DFT results

Formula; Symmetry; Case; Functional; Volume [Å³ per atom]; lab value
monoclinic Co6NiPd; Pm, #6; -; SevenNet-0 (machine-learned potential); 11.4; -
trigonal BaHfNb2O8; P-3m1, #164; -; optPBE-vdW; 18.4; -
tetragonal In2Cu2BiSb; P-4m2, #115; external pressure of 4 GPa; DFT (LDA); 20.9; -
epsilon-TeI4; -; under uniaxial strain of +2.25% in the [001] direction; rev-vdW-DF2; 42.2; -
chalcopyrite AgAlSe2; I-42d, #122; under uniaxial strain of -0.8% in the [110] direction; PET-OMat-S (machine-learned potential); 25.2; unstrained AgAlSe2 (I-42d): volume = 23.83 Å³/atom (diffraction)
pyrite-type PbO2; -; under uniaxial strain of +1% in the [111] direction; DFT (LDA); 12.7; unstrained PbO2 (P42/mnm): volume = 13.87 Å³/atom (diffraction)
tetragonal Ni4AgSn2Sb; I4/mmm, #139; -; hybrid DFT (HSE06); 17.0; -
orthorhombic ordered ZnS0.2Te0.8; Imm2, #44; -; DFT (r2SCAN); 26.6; -
orthorhombic V15Fe; Cmmm, #65; external pressure of 4 GPa; DFT-PBEsol; 12.5; -
orthorhombic Zr3TiNb2Ge4; Amm2, #38; -; DFT-PBEsol; 17.5; -
trigonal LaPtSbO6; P312, #149; -1.6% (10-10) biaxial strain; DFT (r2SCAN); 13.7; -
tetragonal Ba2CaN2; I4/mmm, #139; -; PET-OMAD-S (machine-learned potential); 25.2; -
trigonal Ru4IrNi; P3m1, #156; -; r2SCAN+rVV10; 13.1; -
Sr3GeO; Pnma; -0.75% biaxial strain in the (001) plane; DFT-PBEsol; 25.0; unstrained Sr3GeO (Pnma): volume = 25.73 Å³/atom (diffraction)
monoclinic C12H4Cl4S4; P2_1/c, #14; external pressure of 4 GPa; HSE06+D3(BJ); 12.3; C12H4Cl4S4 (P21/c) at ambient pressure: volume = 14.94 Å³/atom (123 K, diffraction)
tetragonal HfNbMn2; P4/mmm, #123; -; SevenNet-0 (machine-learned potential); 15.0; -